## beta-silicon carbide, at 10 GPa
PET-MAD-S 1.6+D3(BJ) (machine-learned potential) results
volume per atom: 9.8 Å³/atom
expt.: SiC (F-43m) at ambient pressure: volume = 10.35 Å³/atom (diffraction)

## tetragonal MoAg (No. 129)
MS2 results
volume per atom: 16.3 Å³/atom

## trigonal ZrHfCO (No. 156)
SevenNet-l3i5 (machine-learned potential) results
volume per atom: 12.8 Å³/atom

## MgHgS2 (P-4m2), -1% uniaxial strain along [001]
PBE+D3(BJ) results
volume per atom: 24.3 Å³/atom